* chalcopyrite CuInSe2(110) surface, 6.2 Å thick layer: PBEsol+D3(BJ) ionization energy 5.22 eV; vs experiment: CuInSe2 (I-42d): ionisation energy = 5.65 eV (single crystal, (011) face, photoelectron spectroscopy)
* GaAlAs2 in Cm, (010) surface, 10.1 Å film: DFT (LDA) (remark: doubtful: it includes the strain energy of another functional's geometry) surface energy 0.87 J/m2
* zircon-type CaCrO4(110) surface, 10.4 Å thick layer: WC (remark: doubtful) electron affinity 5.04 eV
* Hf2Pd intermetallic in I4/mmm, No. 139, (100) face, 4.9 Å thick layer: DFT-PBEsol density of states within about 0.2 eV of the Fermi level 1.000 states/eV per atom
* Nb5C2N3 in Cm, No. 8, tantalum-for-niobium substitution (TaNb) (site 3 of 5), 1 of 15 replaced: DFT-r2SCAN density of states within about 0.4 eV of the Fermi level 0.430 states/eV per atom
* InAl2AsSb2 in P3m1, (11-20) surface, 8.7 Å film: DFT-PBE mean distance to the nearest neighbour 2.624 Å, distance between the film's outermost nuclei 7.784 Å, shortest distance between two atoms 2.481 Å
* Fe4Ni intermetallic in Fmmm, No. 69, (010) face, 4.0 Å thick layer: DFT-PBE density of states within about 0.2 eV of the Fermi level 1.157 states/eV per atom, largest spin moment on one atom 2.788 μB
* RuRh2PtAl4 in P4mm: DFT-PBEsol lattice constant a 3.015 Å, lattice constant c 11.79 Å, density 9.452 g/cm³, mean distance to the nearest neighbour 2.563 Å, mean distance from Pt to its 8 nearest neighbours 2.637 Å
* InGaZnO4 in R3m, Al substituting for Zn, 1 in 4: DFT-PBE substitution energy -2.90 eV
* Zn2NCl in P3m1, No. 156, nanosheet, thickness of 3 layers: PBE+D3(BJ) (remark: doubtful) work function 3.21 eV
* orthorhombic BaBr2 in Pnma, (001) surface, 19.7 Å film: PBEsol+D3(BJ) electron affinity 1.51 eV
* manganese nickel titanium oxide MnNiTi2O6 in R3, No. 146: DFT-HSE06 (remark: not the ground state) largest spin moment on one atom 4.523 μB
* Ta2MoCN2 in Pm: DFT-r2SCAN density of states within about 0.4 eV of the Fermi level 0.184 states/eV per atom
* platinum palladium silicide PtPdSi2 in Pmn21, No. 31, (100) face, 7.1 Å thick layer: DFT-PBE work function 4.80 eV
* Heusler MnRh2Sn in Fm-3m: DFT-PBEsol net moment 1.17 μB/atom; vs experiment: saturation moment per atom = 0.775 μB (L21, spontaneous magnetisation at 4.2 or 5 K)
* ordered CdS0.5Se0.5(11-20) surface in P3m1, No. 156, 8.4 Å thick layer: DFT (LDA) ionization energy 6.16 eV
* CrOCl in Pmmn, No. 59, nanosheet, 1 layer thick: rev-vdW-DF2 cleavage energy 0.22 J/m2
* gallium aluminum arsenide GaAl2As3 in P3m1, No. 156: PBEsol0 computed widest gap near the Fermi level 2.650 eV, computed gap between filled and empty levels 2.650 eV
* hafnium molybdenum nitride HfMoN2 in P-6m2, No. 187, (11-20) face, 7.2 Å thick layer: PW91 work function 2.70 eV
* ordered ThSi0.5Ge0.5 in Pmc21, No. 26: DFT-PBEsol lowest optical phonon at the zone centre (negative if imaginary) 69.66 cm⁻¹
* Ga3Te2Se, nanosheet: DFT-PBEsol ionization energy 5.13 eV
* InGaAsBi in R3m, No. 160, zinc-for-indium substitution (ZnIn), 1 of 7 replaced: DFT-r2SCAN substitution energy 0.34 eV
* PTaO4 in Cmmm, No. 65: DFT-PBEsol lattice constant a 6.471 Å, lattice constant b 6.546 Å, lattice constant c 2.684 Å, density 8.060 g/cm³, mean distance to the nearest neighbour 1.767 Å, mean distance from Ta to its 6 nearest neighbours 2.090 Å
* ordered Si0.5Ge0.25Sn0.25 in P3m1, No. 156, neutral tin antisite on the germanium site (SnGe), pure-element reservoirs, 36-atom supercell: DFT-PBEsol defect formation energy 0.10 eV
* cadmium mercury zinc telluride Cd3HgZnTe5 in R3m, No. 160, (11-20) face, 4.6 Å thick layer: DFT-PBE mean distance to the nearest neighbour 2.735 Å, distance between the film's outermost nuclei 2.942 Å, shortest distance between two atoms 2.599 Å
* ruthenium carbide RuC2 in Pmmn, No. 59, (100) face, 6.4 Å thick layer: optB88-vdW density of states within about 0.2 eV of the Fermi level 0.669 states/eV per atom
* aluminum zirconium niobium oxide AlZr2NbO8 in I-4, No. 82: DFT-r2SCAN volume 10.7 Å³/atom
* massicot (PbO), nanosheet, thickness of 2 layers: GLLB-SC (remark: doubtful) hole mass (harmonic mean over directions) 4.717 m_e
* Al5P2As3 in Imm2: DFT-PBEsol hole mass (harmonic mean over directions) 0.281 m_e
* ordered AuCl0.5Br0.5 in I41md, No. 109, neutral chlorine antisite on the bromine site (ClBr), 32-atom supercell at -2.4% (001) epitaxial strain: HSE06@PBE computed widest gap near the Fermi level 2.886 eV, computed gap between filled and empty levels 2.886 eV
* TaW2Mo in Cmm2, (010) surface, 4.5 Å film: PET-OMAD-S (machine-learned potential) surface energy 3.02 J/m2
* Na4Cu2Ti2S7Cl in Pmm2, middle pair: DFT-r2SCAN density of states within about 0.4 eV of the Fermi level 0.411 states/eV per atom